Simulation summary

hexagonal niobium ditelluride (space group P6_3/mmc), 2D sheet, 3-layer stack | HSE06+D3(BJ) | theoretical bandgap 0.00 eV [experiment: bulk NbTe2 (C2/m): band gap = 0 eV (a metal, no gap)]
monoclinic Mo3VSe7Te (space group Cm), 2D sheet, 1 layer thick | r2SCAN+D3(BJ)-ATM | theoretical bandgap 0.00 eV
LaTl5Te4 (space group C2/m) | HSE12 | theoretical bandgap 1.51 eV
rhombohedral calcium hexafluorotitanate (space group R-3m) | DD-RSH-CAM | theoretical bandgap 10.60 eV
Ba2Au3 (space group R-3m), (10-11) surface, 12.2 Å film | PBEsol | theoretical bandgap 0.00 eV
hexagonal Ta3V3SiGe2 (space group P-62m) | mBEEF | theoretical bandgap 0.00 eV
orthorhombic LaGa4Al(110) surface (space group Cmcm), 12.9-Å-thick slab | HSE06 | theoretical bandgap 0.00 eV
rhombohedral La2ZnCrO6(11-20) surface (space group R-3), 8.3-Å-thick slab | HSE06 | theoretical bandgap 2.20 eV
orthorhombic CsRb2MgBr5(100) surface (space group Immm), 10.5-Å-thick slab | HISS | theoretical bandgap 4.97 eV
CsNaHgF6 (space group P312), (11-20) surface, 5.9 Å film | HSE06 (remark: doubtful: the cells may differ in a second way, such as a distortion that only some of them made, so their differences needn't come from the stated change) | theoretical bandgap 0.19 eV
cubic NiCuAl2(110) surface (space group Fm-3m), 10.3-Å-thick slab | HSE06 | theoretical bandgap 0.00 eV
cubic MnCoPtGa(110) surface (space group F-43m), 4.2-Å-thick slab | r2SCAN | theoretical bandgap 0.00 eV
orthorhombic ScPdSi(001) surface (space group Pnma), 7.5-Å-thick slab | HSE06 | theoretical bandgap 0.00 eV [experiment: bulk ScPdSi (Pnma): band gap = 0 eV (a metal, no gap)]
Bi2SO6 (space group C2/c), (001) surface, 7.8 Å film | HISS | theoretical bandgap 5.33 eV
rhombohedral ZnCdSn2O6 (space group R3) | LAK | theoretical bandgap 2.05 eV
monoclinic K2CdCl4(100) surface (space group C2/m), 17.2-Å-thick slab | HSE06 | theoretical bandgap 5.03 eV